Computed values

| formula | symmetry | theory | remark | result | lab value |
|---|---|---|---|---|---|
| Cu3Ba2O4Cl2 | I4/mmm | r²SCAN+rVV10 | - | net spin moment 0.09 μB per atom | - |
| corundum-type Ta2Mg4O9 | P-3c1 | PBE0 | - | maximum phonon frequency at Γ with the non-analytical term correction 830 1/cm | - |
| skutterudite Ru4LaSb12 | - | DFT (r2SCAN) | - | orientation-averaged shear modulus G 56.6 GPa; E_iso 144 GPa; effective isotropic Poisson ratio 0.270; second-order elastic constant C11 208 GPa; second-order elastic constant C12 51.9 GPa; second-order elastic constant C13 51.9 GPa | C11 = 167.6 GPa (single crystal, 77 K, ultrasound) |
| K2NiF4-type TiSr2O4 | - | r²SCANh | of the electrons alone, at long wavelengths | index of refraction 2.07; refractive index anisotropy (Δn) 0.0381 | - |
| Mo3Ni2O8 | P6_3mc | PBE+U | - | heat of formation -1.62 eV/atom | - |
| Ho2Ba3P4S16 | Pbcn | DFT (r2SCAN) | - | a-axis lattice constant 19.264 Å; length of lattice vector b 10.334 Å; c-axis lattice parameter 12.682 Å | a = 19.088, b = 10.248, c = 12.565 Å (293 K, diffraction, on the paper's own axes) |
| β-MoMgO4 | C2/m | BLYP | - | theoretical band gap 3.63 eV | optical gap = 4.97 eV (the energy at which the edge's Urbach tails converge, from 100 to 500 K, by optical absorption, on a single crystal) |
| Na | Im-3m | DFT (PBEsol) | - | orientation-averaged shear modulus G 2.89 GPa; E_iso 7.73 GPa; effective isotropic Poisson ratio 0.338; second-order elastic constant C11 9.0 GPa; second-order elastic constant C12 7.4 GPa; second-order elastic constant C13 7.4 GPa | shear modulus = 2.53 GPa, Young's modulus = 6.8 GPa (bcc), Poisson's ratio = 0.342 (bcc), C11 = 7 GPa (bcc, single crystal, 298 K), C12 = 6.22 GPa (single crystal, 299 K, low reliability) |
| Ca2MgSi2O7 | P-421m | revPBE | - | heat of formation -2.82 eV/atom | formation enthalpy = -926.2 kcal/mol, or -3.347 eV/atom (akermanite, 298 K) |
| spinel ZnCr2S4 | Fd-3m | hybrid DFT (HSE06) | - | a-axis lattice constant 10.018 Å | a = 9.92 Å (spinel) |
| MnP-type PtGe | Pnma | vdW-DF3-opt2 | - | a-axis lattice constant 5.799 Å; length of lattice vector b 3.730 Å; c-axis lattice parameter 6.132 Å | a = 5.719, b = 3.697, c = 6.084 Å (diffraction, on the paper's own axes) |
| CrSb2 | Pnnm | DFT (PBEsol) | - | heat of formation 0.06 eV/atom | - |
| Cr3Si-type Mo3Si | - | r²SCANh | - | orientation-averaged shear modulus G 149 GPa; E_iso 380 GPa; effective isotropic Poisson ratio 0.272; second-order elastic constant C11 525 GPa; second-order elastic constant C12 155 GPa; second-order elastic constant C13 155 GPa | Young's modulus = 294.2 GPa (293 K), C11 = 505 GPa (single crystal, nanoindentation) |
| NaCl-type CaSe | - | PBEsol, Reuss's bound at 300 K, on the crystal relaxed again in that | - | bulk modulus 50 GPa | bulk modulus = 51 GPa |
| A15 IrNb3 | - | DFT (r2SCAN) | - | heat of formation -0.49 eV/atom | - |
| brannerite-type MgV2O6 | C2/m | r²SCANh | - | theoretical direct band gap 3.96 eV | - |